Calculated properties

Sr4Pb4S4Te3Se (space group R3m) by r²SCAN => mean atomic volume 31.0 Å3/atom
Ir2P3N (space group P21) by r²SCAN => mean atomic volume 13.9 Å3/atom
Sr$_3$InAlSi$_2$ (space group Imm2, orthorhombic) by PET-OMAD-S (machine-learned potential) => mean atomic volume 28.0 Å3/atom
La$_2$Ni$_3$PtSi$_3$Ge (space group P$\bar{4}$m2, tetragonal) by HSE => mean atomic volume 16.7 Å3/atom
YbPt2B (space group P6222) by PET-OMat-S (machine-learned potential) => mean atomic volume 16.1 Å3/atom
ZrF (space group P4$_2$/mmc, tetragonal) by SevenNet-0 (machine-learned potential) => mean atomic volume 17.6 Å3/atom
Ga2Si2O7 (space group C2/m) by HSE => mean atomic volume 10.4 Å3/atom
BiNbO$_4$ (space group I4$_1$/a, tetragonal) by HSE => mean atomic volume 13.4 Å3/atom [expt.: BiNbO4 (P-1): volume = 13.55 Å³/atom (diffraction)]
ScZn$_4$Ga$_2$ (space group P2/m, monoclinic) by HSE => mean atomic volume 16.7 Å3/atom
ScIr$_2$Ga$_4$ (space group R$\bar{3}$m, rhombohedral) by PET-MAD-S 1.6 (machine-learned potential) => mean atomic volume 16.2 Å3/atom
FrRbK$_2$Cl$_4$ (space group P2/m, monoclinic) by PET-MAD-S 1.6 (machine-learned potential) => mean atomic volume 36.2 Å3/atom
TaV$_5$C$_4$ (space group C2/m, monoclinic) by r²SCAN => mean atomic volume 10.8 Å3/atom
Ta$_4$Nb$_5$Rh (space group P4/mmm, tetragonal) by r²SCAN => mean atomic volume 17.6 Å3/atom
L12 CrNi$_3$ by MEAM (force field) => mean atomic volume 11.1 Å3/atom
2H-SnS$_2$ by rev-vdW-DF2 => mean atomic volume 23.0 Å3/atom
Au$_7$CdInGa$_2$ (space group C2, monoclinic) by GGA-PBEsol => mean atomic volume 18.7 Å3/atom
Ga2Al3PAs4 (space group Imm2) by HSE => mean atomic volume 22.4 Å3/atom
V$_2$MnRu$_3$ (space group P4/mmm, tetragonal) by GGA-PBEsol (remark: not the ground state) => mean atomic volume 13.1 Å3/atom
NiAg$_2$CuIr$_3$ (space group Cm, monoclinic) by r²SCAN => mean atomic volume 14.1 Å3/atom
Na$_2$AgAsS$_4$ (space group I$\bar{4}$, tetragonal) by r²SCAN => mean atomic volume 23.1 Å3/atom
TaMoRuCoRh$_4$ (space group Amm2, orthorhombic) by r²SCAN => mean atomic volume 13.8 Å3/atom
HfTi3Bi2P2 (space group P3m1) by GGA-PBEsol => mean atomic volume 18.9 Å3/atom
Zn$_2$GeTe$_4$ (space group I$\bar{4}$2m, tetragonal) by GGA-PBEsol => mean atomic volume 29.7 Å3/atom
DyNi2P2 (space group #139) by r²SCAN => mean atomic volume 13.9 Å3/atom